Calculated properties

Mg4STe3 (Pmm2), As substituting for S, 1 in 4 by GGA-PBEsol → net spin magnetisation per cell 1 μ_B, highest spin moment of any atom 0.386 μ_B
Pt2 Rb1 S1 Se2 (C2/m) by PET-OMat-S+D3(BJ) (machine-learned potential) → V/N 25.2 Å3/atom
Ca1 Ge2 Pt4(001) surface (P42/mnm), slab thickness = 7.9 Å by r2SCAN meta-GGA → average nearest-neighbor distance 2.537 Å, distance between the top and bottom atomic planes of the slab 6.346 Å, shortest interatomic contact 2.432 Å
Li1 Se2 Tb1(11-20) surface (R-3m), slab thickness = 4.0 Å by r2SCAN meta-GGA → highest spin moment of any atom 5.961 μ_B
Ge2 Lu2 Mg1(100) surface (P4/mbm), slab thickness = 7.1 Å by GGA-PBEsol (remark: doubtful) → D(E) averaged from about 0.2 eV below to about 0.2 eV above E_F 0.423 states/eV per atom
Ni5 Pt3 (R3m) by PBEsol+DMFT → largest persistent d-electron local moment in the paramagnet 0.472 μ_B, instantaneous d-shell moment (maximum over sites) 1.065 μ_B
ordered KInI2.5Br0.5 (P1) by SCAN+rVV10 (remark: doubtful: it includes the strain energy of another functional's geometry) → mixing energy relative to KInI3 and KInBr3 in the R3 structure 3.432 meV/atom
Sc5Ga3 (C2/m) by r2SCAN meta-GGA → length of lattice vector a 8.051 Å, lattice parameter b 13.94 Å, lattice parameter c 5.956 Å
ordered In0.2Ga0.8Sb(100) surface (Imm2), slab thickness = 8.8 Å by GGA-PBEsol → IP 4.56 eV
F6 Rb2 Rh1 (P-3m1), Sr-for-Rb substitution (SrRb), 1 out of 6 by r2SCAN meta-GGA → length of lattice vector a 5.829 Å, lattice parameter c 4.702 Å, average of the 12 shortest interatomic distances from the doping site 2.797 Å, relative change in volume per atom -4.443 %
F6 Sn1 Sr1(001) surface (Fm-3m), slab thickness = 4.4 Å by r2SCAN meta-GGA → surface energy σ 0.34 J m-2
Cd3 In3 Pd2 (Amm2) by AM05 (remark: doubtful: it includes the strain energy of another functional's geometry) → E_form -0.26 eV per atom
Li2 O4 S1 (Cmcm), neutral Li vacancy (VLi) (4-fold site), periodic cell with 42 atoms by r2SCAN meta-GGA → average outward relaxation of the first-neighbor shell around the defect 0.063 Å, max. displacement of host atoms 0.096 Å
Si3C2Sn (P3m1), P substituting for C (site 2 of 4), 1 in 12 by optPBE-vdW → D(E) averaged from about 0.4 eV below to about 0.4 eV above E_F 0.099 states/eV per atom
Ga9 Mg2 Zn1 (P4/mmm), Sn-for-Ga substitution (SnGa) (site 3 of 4), 1 out of 18 by MS-B86bl → D(E) averaged from about 0.4 eV below to about 0.4 eV above E_F 0.345 states/eV per atom
Al1 Hf1 Ni1 Pd1(11-20) surface (P-6m2), slab thickness = 4.1 Å by r2SCAN meta-GGA → average nearest-neighbor distance 2.492 Å, distance between the top and bottom atomic planes of the slab 2.392 Å, shortest interatomic contact 2.414 Å
Cl6 Cs2 Cu1 Mn1(100) surface (I4/mmm), slab thickness = 14.4 Å by r2SCAN meta-GGA → calculated E_g 0.00 eV
C1 Hf6 N2 (P-31m) by vdW-DF3-opt2 → D(E) averaged from about 0.2 eV below to about 0.2 eV above E_F 0.872 states/eV per atom
Ga1 La3 Mn1 Se7 (P63), neutral antisite Ga on the La sublattice (GaLa), periodic cell with 24 atoms by PBEsol+DMFT (remark: not the ground state) → largest persistent d-electron local moment in the paramagnet 4.397 μ_B, instantaneous d-shell moment (maximum over sites) 4.470 μ_B
Al3 Mo1 Ru4 (P4/mmm), neutral antisite Al on the Ru sublattice (AlRu), periodic cell with 32 atoms by r²SCAN+D3(BJ) (remark: doubtful: the average over energy may be far from the value at the Fermi level itself, and can even change the other way) → D(E) averaged from about 0.4 eV below to about 0.4 eV above E_F 0.304 states/eV per atom
Cu2FeSiSe4 (Fmm2), Sb substituting for Si, 1 in 4 by PET-OMat-S (machine-learned potential) (remark: doubtful) → substitution energy E_sub 0.94 eV
N1 Se1 Ti3(110) surface (Cmcm), slab thickness = 9.2 Å by HSE06 hybrid DFT (remark: doubtful: it includes the strain energy of another functional's geometry) → surface energy σ 1.65 J m-2
ordered MgSe0.25Te0.75 (R3m), Br-for-Se substitution (BrSe), 1 out of 4 by PBE0-1/3 → calculated HOMO-LUMO energy gap ΔE_HL 0.000 eV
NbTi2SnS8 (C2), Zr substituting for Ti (site 1 of 2), 1 in 8 by HSE06+D3(BJ) → D(E) averaged from about 0.4 eV below to about 0.4 eV above E_F 0.227 states/eV per atom
Au1 Ru2 Y3 (P4/mmm), Li-for-Au substitution (LiAu), 1 out of 4 by HSE06 hybrid DFT (remark: doubtful: it includes the strain energy of another functional's geometry) → substitution energy E_sub 1.39 eV
Hf1 O12 W4 (I4/mmm), Nb-for-W substitution (NbW), 1 out of 16 by r2SCAN meta-GGA → substitution energy E_sub -2.44 eV
ordered Hg0.2Zn0.8S0.6Se0.4 (Imm2), neutral Zn vacancy (VZn) (site 4 of 4), periodic cell with 30 atoms by GAM → calculated width of the largest electronic gap close to E_F 1.397 eV, calculated HOMO-LUMO energy gap ΔE_HL 0.000 eV
YScO4 (Cm), (010) surface, 7.1 Å film by HSE06 hybrid DFT → electron affinity 1.19 eV
Mg1 Pb3 Sn2 Te6 (P-1), neutral Pb vacancy (VPb) (site 2 of 2), 36-atom supercell, elemental reference states by optB86b-vdW (remark: doubtful: it includes the strain energy of another functional's geometry) → formation enthalpy 1.60 eV
Al1 In2 Pt1 Sn2 Sr3 (Amm2) by MACE-MPA-0 (machine-learned potential) → incompressibility 45 GPa
Pr1 Rh2 Si2(100) surface (I4/mmm), slab thickness = 6.1 Å by PBEsol+U+SOC → work function φ 4.01 eV
chalcopyrite AgGaSe2 (I-42d), Al substituting for Ga, 1 in 8 by HSE06 hybrid DFT → calculated width of the largest electronic gap close to E_F 1.518 eV, calculated HOMO-LUMO energy gap ΔE_HL 1.518 eV [measured: undoped AgGaSe2 (I-42d): band gap = 1.83 eV (polycrystal, 10 K, photoluminescence)]